* Bi4PO4Cl (#12): vdW-DF-C09 (remark: doubtful: the gap is so narrow that the bands may be inverted) hole mass (harmonic mean over directions) 0.327 m_e
* AuAgIn (F-43m): PBEsol bulk modulus 89 GPa
* NaTl-type LiZn(111) surface (#227), 3.6 Å film: LDA (remark: doubtful: it includes the strain energy of another functional's geometry) surface energy 0.68 J/m²
* TiNbB2 (Amm2), (010) surface, 4.9 Å film: r2SCAN mean distance to the nearest neighbour 2.036 Å, distance between the film's outermost nuclei 3.152 Å, shortest distance between two atoms 1.743 Å
* 3R-WS2, isolated sheet, 2 layers: PBE+D3(BJ) cleavage energy 0.57 J/m²
* Heusler TaRu2Al (#225): PBEsol lattice constant a 6.121 Å, density 11.88 g/cm³, mean distance to the nearest neighbour 2.651 Å, shortest distance between two atoms 2.651 Å [lab value: a = 6.13 Å (powder X-ray diffraction)]
* LiH2N (#5), carbon-on-nitrogen substitution, 1 in 8: PBEsol lattice constant a 6.965 Å, lattice constant b 10.29 Å, lattice constant c 4.955 Å, mean distance from the doped site to its 2 nearest neighbours 1.119 Å, change in volume per atom 2.110 %
* SiO2 (Pna21), (100) surface, 5.1 Å film: PBE ionization potential 8.36 eV [lab value: SiO2 (amorphous): ionisation energy 9.4 eV]
* TiNbO4(100) surface (#65), 9.9 Å film: CHGNet 0.3.0 (machine-learned potential) surface energy 0.58 J/m²
* GaInAsSb(11-20) surface (#156), 4.4 Å film: MACE-MPA-0 (machine-learned potential) surface energy 0.37 J/m²
* ordered Ta0.6Nb0.4C (#12), neutral antisite tantalum on the niobium sublattice, 30-atom cell: PBEsol mean outward shift of the defect site's first shell of neighbours -0.012 Å, largest shift of a host atom 0.014 Å
* ordered Ge0.25Sn0.125Si0.625 (#160): PBEsol (remark: doubtful: the cell and its end members may not have kept one structure) energy of mixing from GeSi3 and GeSn3 in the R3m structure 67.02 meV/atom
* ordered AlSb0.5As0.5 (#115): MACE-MPA-0 (machine-learned potential) bulk modulus 60 GPa
* Ge (Ia-3), (110) surface, 4.9 Å film, hydrogen-capped: PBEsol+D3(BJ) electron affinity 3.34 eV
* Ga2AlAs3 (#156), germanium-on-arsenic substitution (next to 3 Al and 1 Ga), 1 in 12: MACE-MPA-0 (machine-learned potential) substitution energy 1.28 eV
* Ga5AlSb6 (#3), neutral vacant gallium site (site 3 of 3), 24-atom cell, from the pure elements: PBEsol defect formation energy 2.05 eV
* Mn2P2As3Br2Cl (#8): rev-vdW-DF2 mean distance from Cl to its 2 nearest neighbours 2.442 Å, mean distance from Br to its 2 nearest neighbours 2.599 Å
* MgAl(001) surface (#227), 8.5 Å film: LDA (remark: doubtful: the k-mesh, or the interpolation on it, may be too coarse) work function 4.14 eV
* WSBr(001) surface (#216), 5.0 Å film: PW91 electron affinity 4.21 eV
* PbSnO2 (#99), isolated sheet, 1 layer: rev-vdW-DF2 cleavage energy 0.44 J/m²
* Hf2CN (#123): optB86b-vdW volume 12.0 Å³ per atom
* Hf2Zr2N3 (#160), neutral vacant nitrogen site (site 3 of 3), 28-atom cell: PBEsol (remark: doubtful) density of states within about 0.4 eV of the Fermi level 0.468 states/eV per atom
* CoBr2, isolated sheet: PBEsol calculated band gap 0.00 eV
* ordered Ge0.125Si0.875 (#160), phosphorus-on-silicon substitution (site 6 of 7), 1 in 28: GFN1-xTB (tight binding) calculated widest gap near the Fermi level 0.227 eV, calculated gap between filled and empty levels 0.000 eV
* Mg4ZnO5 (Immm): PBEsol bulk modulus 166 GPa
* δ′-NbN: vdW-DF-cx (remark: doubtful: it includes the strain energy of another functional's geometry) energy of formation -1.56 eV per atom [lab value: NbN (phase not stated): formation enthalpy -56.2 kcal/mol, or -1.22 eV/atom (298 K)]
* H4FeO2Cl2 (C2/m): PBE lattice constant a 7.956 Å, lattice constant b 8.401 Å, lattice constant c 3.723 Å [lab value: a = 7.352, b = 8.561, c = 3.637 Å (298 K, X-ray powder diffraction, on the paper's own axes)]
* MoP (#156), selenium-on-phosphorus substitution, 1 in 18: LDA density of states within about 0.4 eV of the Fermi level 0.407 states/eV per atom
* wurtzite ZnSe(11-20) surface, 6.1 Å film: PBE electron affinity 3.69 eV [lab value: ZnSe (F-43m): electron affinity 4.09 eV (300 K)]
* In2GaPAs2 (#44): PBE highest zone-centre vibration of the computed cell 306.3 cm⁻¹, energy of mixing from Ga3PAs2 and In3PAs2 in the Imm2 structure 18.58 meV/atom
* Cd2ZnHgTe4 (#8): SevenNet-0+D3(BJ) (machine-learned potential) transverse speed of sound in a polycrystal 1.179 km/s, elastic Debye temperature 123.8 K
* WCoCuAl(110) surface (#99), 3.9 Å film: r2SCAN+rVV10 density of states within about 0.2 eV of the Fermi level 0.642 states/eV per atom, spin polarisation near the Fermi level -27.93 %, largest spin moment on one atom 1.386 μB